| compound | symmetry | method | result | measured |
|---|---|---|---|---|
| monoclinic AgScSrTe3 | C2/m | MACE-MPA-0+D3(BJ) (machine-learned potential) | shear modulus (Hill average) 21.36 GPa; Young's modulus (Hill average) 54.86 GPa; energy relative to the P21/m structure 64.74 meV/atom; Poisson's ratio (Hill average) 0.284; longitudinal speed of sound in a polycrystal 3.443 km/s; transverse speed of sound in a polycrystal 1.891 km/s | - |
| tetragonal BiCsZn | P4/nmm | PET-MAD-S 1.6 (machine-learned potential) | shear modulus (Hill average) 9.62 GPa; Young's modulus (Hill average) 23.86 GPa; elastic constant C11 34.47 GPa; elastic constant C12 8.31 GPa; elastic constant C13 10.08 GPa; elastic constant C33 17.86 GPa | - |
| rhombohedral LuOSi | R-3m | SevenNet-0 (machine-learned potential) | shear modulus (Hill average) 49.13 GPa; Young's modulus (Hill average) 131.2 GPa; elastic constant C11 184.0 GPa; elastic constant C12 104.5 GPa; elastic constant C13 102.5 GPa; elastic constant C33 212.4 GPa | - |
| cubic AgBiSr2 | Fm-3m | PET-OMAD-S (machine-learned potential) | shear modulus (Hill average) 20.27 GPa; Young's modulus (Hill average) 50.75 GPa; energy relative to the P4/mmm (form 1) structure -104.0 meV/atom; Poisson's ratio (Hill average) 0.252; longitudinal speed of sound in a polycrystal 3.050 km/s; transverse speed of sound in a polycrystal 1.758 km/s | - |
| triclinic AuCsO8S2 | P-1 | MACE-MPA-0 (machine-learned potential) | shear modulus (Hill average) 8.32 GPa; Young's modulus (Hill average) 21.16 GPa; Poisson's ratio (Hill average) 0.271; longitudinal speed of sound in a polycrystal 2.540 km/s; transverse speed of sound in a polycrystal 1.424 km/s; elastic Debye temperature 181.4 K | - |
| wurtzite HgTe | - | PET-OMat-S (machine-learned potential) | shear modulus (Hill average) 13.26 GPa; Young's modulus (Hill average) 34.90 GPa; elastic constant C11 50.71 GPa; elastic constant C12 26.10 GPa; elastic constant C13 18.06 GPa; elastic constant C33 59.48 GPa | HgTe (F-43m): shear modulus = 14.7 GPa, Young's modulus = 39.4 GPa (290 K, Hill average from single-crystal stiffnesses) |
| tetragonal MoO2PSr | P4/mmm | PET-OMAD-S (machine-learned potential) | shear modulus (Hill average) 74.78 GPa; Young's modulus (Hill average) 192.0 GPa; elastic constant C11 297.9 GPa; elastic constant C12 137.0 GPa; elastic constant C13 54.42 GPa; elastic constant C33 264.3 GPa | - |
| cubic CuInIrTi | F-43m | PET-OMat-S (machine-learned potential) | shear modulus (Hill average) 20.14 GPa; Young's modulus (Hill average) 57.92 GPa; elastic constant C11 159.1 GPa; elastic constant C12 153.2 GPa; elastic constant C44 53.80 GPa; Poisson's ratio (Hill average) 0.438 | - |
| SrCl2 | R-3m | PET-OMat-S+D3(BJ) (machine-learned potential) | shear modulus (Hill average) 15.05 GPa; Young's modulus (Hill average) 36.70 GPa; elastic constant C11 41.24 GPa; elastic constant C12 14.01 GPa; elastic constant C13 14.67 GPa; elastic constant C33 29.30 GPa | SrCl2 (fluorite, Fm-3m): shear modulus = 14.34 GPa (300 K, Hill average of single-crystal constants, pulse ultrasonic elastic constants) |
| tetragonal AuCuPd6 | P4/mmm | EAM (force field) | shear modulus (Hill average) 45.27 GPa; Young's modulus (Hill average) 125.3 GPa; elastic constant C11 214.8 GPa; elastic constant C12 163.5 GPa; elastic constant C13 164.5 GPa; elastic constant C33 213.2 GPa | - |
| trigonal Mg2PbSeTe2 | P3m1 | SevenNet-0 (machine-learned potential) | shear modulus (Hill average) 8.57 GPa; Young's modulus (Hill average) 23.66 GPa; elastic constant C11 47.80 GPa; elastic constant C12 24.51 GPa; elastic constant C13 23.67 GPa; elastic constant C33 56.16 GPa | - |
| tetragonal O10Sn3Sr4 | I4/mmm | rigid-ion Morse (force field) | shear modulus (Hill average) 73.29 GPa; Young's modulus (Hill average) 185.6 GPa; elastic constant C11 255.0 GPa; elastic constant C12 73.07 GPa; elastic constant C13 75.58 GPa; elastic constant C33 234.9 GPa | - |